Calculated properties

PBEsol predicts that tetragonal ScBiAl2O6 in P42/mcm has an atomic volume of 10.1 A^3/atom.
PBE predicts that rhombohedral Li2BiSbO6 in R3 has an orientationally averaged electronic relative permittivity εr,∞ of 4.301 and a long-wavelength index of refraction (isotropic average) of 2.074.
MACE-MPA-0 (machine-learned potential) gives a neutral vacant barium site (Va_Ba) (9-fold site) in orthorhombic barium disilicide in Pnma (24-atom supercell, Ba-rich conditions) a defect formation enthalpy ΔHf of 3.00 eV.
MACE-MPA-0 (machine-learned potential) gives tetragonal NbSnO4 in P-4m2 an atomic volume of 12.0 A^3/atom.
PBE predicts that iridium on the platinum site (Ir_Pt) in cubic platinum diarsenide in Pa-3 (1 in every 8 substituted) has an a-axis length of 6.052 Å, an average nearest-neighbor distance at the 6-coordinate dopant site of 2.489 Å and a lattice volume change on a per-atom basis of -0.304 %.
Measurements on undoped KBiS2 (R-3m) find a band gap of 1.55 eV (powder, diffuse reflectance). HSE06 predicts that chlorine on the sulfur site (Cl_S) in rhombohedral potassium bismuth sulfide in R-3m (1 in every 14 substituted) has a theoretical widest band gap in the vicinity of the Fermi level of 1.662 eV, a theoretical highest occupied to lowest unoccupied eigenvalue gap of 0.000 eV and a largest local magnetic moment (spin contribution) of 0.070 μB.
RPBE predicts that a two-dimensional structure of rhombohedral MoSTe in R3m (2-layer) (remark: doubtful: the gap is so narrow that the bands may be crossed or inverted) has a theoretical band gap Eg of 0.10 eV.
r²SCAN gives the monoclinic WMo (001) surface in P21/m (film thickness 5.1 Å) a theoretical band gap Eg of 0.00 eV.
PET-OMat-S (machine-learned potential) gives the (001) surface of ScBN2 in C2/m (14.6 Å film) a specific surface energy of 0.46 J m⁻².
PBE+D3(BJ) gives a two-dimensional structure of monoclinic Mo2S3Se in Cm (4-layer) (remark: doubtful) a valence band maximum below the vacuum level of 5.66 eV.
r²SCAN predicts that monoclinic HfZrTa2O8 in Pm has an a-axis length of 5.396 Å, a lattice parameter b of 3.300 Å and a c lattice constant of 7.798 Å.
When SiO2 (Pbcn) is measured, the density is 4.3 g/cm³ (seifertite) and a = 4.099, b = 5.018, c = 4.547 Å (powder, on the paper's own axes). PBEsol predicts that seifertite (silica) has a mass density of 4.306 g/cm^3, an average distance from each atom to its closest neighbor of 1.771 Å, an a-axis length of 4.084 Å, a lattice parameter b of 5.044 Å, a c lattice constant of 4.501 Å and a mean interatomic distance between silicon and its 6 nearest neighbouring atoms of 1.788 Å.
PBEsol gives a (110) slab of iron rhodium (about 10 Å thick, with indium in place of the outermost iron) an electron work function of 4.42 eV.
rigid-ion Morse (force field) gives triclinic MgGe2O5 in P-1 a Debye temperature from elastic wave velocities of 536.5 K.
WC predicts that the monoclinic Ga3AlN4 (010) surface in Cm (film thickness 4.8 Å) (remark: doubtful: it includes the strain energy of another functional's geometry) has a specific surface energy of 2.14 J m⁻².
PBE gives β-InGaO3 a shortest interatomic contact of 1.849 Å.
PBE predicts that NbSnSe4 in P2/m has a DOS within ~0.4 eV of EF of 0.415 states/eV per atom.
LDA gives triclinic SnSi3 in P1 a DOS within ~0.4 eV of EF of 0.131 states/eV per atom.
PBEsol gives the tetragonal Ga3PAs2 (100) surface in I-4m2 (film thickness 5.9 Å) (remark: doubtful: the gap is so narrow that the bands may be crossed or inverted) a theoretical band gap Eg of 0.14 eV.
LDA gives the (10-10) surface of WTiC2 in R-3m (5.2 Å film) a DOS within ~0.2 eV of EF of 0.472 states/eV per atom.
r²SCAN predicts that orthorhombic MgCd3O4 in Cmc21 has an electron effective mass m* of 0.19 m0.
PBE predicts that the orthorhombic WMo4 (010) surface in Fmmm (film thickness 4.4 Å) has a DOS within ~0.2 eV of EF of 0.939 states/eV per atom.
PBEsol gives the trigonal GeSiCSn (11-20) surface in P3m1 (film thickness 5.6 Å) an average distance from each atom to its closest neighbor of 2.046 Å, a z_max − z_min of the slab's atomic positions of 4.670 Å and a shortest interatomic contact of 1.771 Å.
Stillinger-Weber (force field) predicts that triclinic Zn6SeTe5 in P1 has an atomic volume of 27.4 A^3/atom.
PBEsol+D3(BJ) predicts that a neutral vacant aluminum site (Va_Al) (site 1 of 4) in monoclinic GaAl4P4As in Cm (calculated in a cell of 30 atoms) (remark: doubtful: the moment doesn't fit the electron count, so bands are partly filled on this k-mesh) has a total magnetic moment per cell of 1.448 μB and a largest local magnetic moment (spin contribution) of 0.181 μB.
PBE gives germanium on the boron site (Ge_B) in tetragonal ScBSe3 in I-4m2 (at a (001) biaxial strain of -1.5% (ordered structure's axes), site fraction 1/5) a substitution energy E_sub of -1.09 eV.
PBE predicts that trigonal Si6GeC5 in P31m has an a-axis length of 5.597 Å and a c lattice constant of 5.315 Å.
PBE gives the hexagonal Pt2Si3 (0001) surface in P63/mmc (film thickness 18.2 Å) a DOS within ~0.2 eV of EF of 0.327 states/eV per atom.
Measurements on bulk Ca (Fm-3m) find a band gap of 0 eV (a metal, no gap). PBE gives the alpha-calcium (110) surface (film thickness 9.8 Å) a theoretical band gap Eg of 0.00 eV.
In experiments on bulk LiCoPO4 (Pnma), the optical gap is 4.6 eV (powder, main absorption edge in diffuse reflectance). PBEsol predicts that the tetragonal lithium cobalt phosphate (100) surface in I-4 (film thickness 7.1 Å) (remark: doubtful) has a theoretical band gap Eg of 0.23 eV.
PBEsol predicts that a neutral vacant germanium site (Va_Ge) (site 4 of 6) in monoclinic SnSi5Ge6 in Cm (calculated in a cell of 36 atoms) has a theoretical highest occupied to lowest unoccupied eigenvalue gap of 0.000 eV.
PBE gives orthorhombic Be3PBi in Pmm2 an a-axis length of 3.639 Å, a lattice parameter b of 3.859 Å, a c lattice constant of 5.864 Å, a mass density of 5.384 g/cm^3, an average distance from each atom to its closest neighbor of 2.279 Å and a mean interatomic distance between bismuth and its 6 nearest neighbouring atoms of 2.567 Å.